Ho5Ni2Sb (I4/mcm): calculated and measured properties

### Volume
| source | value | notes |
|---|---|---|
| DFT-PBE | 23.92 Å³/atom | calculated |
| DFT (r2SCAN) | 23.58 Å³/atom | calculated |
| lab | 23.85 Å³/atom | diffraction |

### Lattice constant a
| source | value | notes |
|---|---|---|
| DFT-PBE | 7.596 Å | calculated |
| lab | 7.579 Å | diffraction |

### Lattice constant c
| source | value | notes |
|---|---|---|
| DFT-PBE | 13.27 Å | calculated |
| lab | 13.286 Å | diffraction |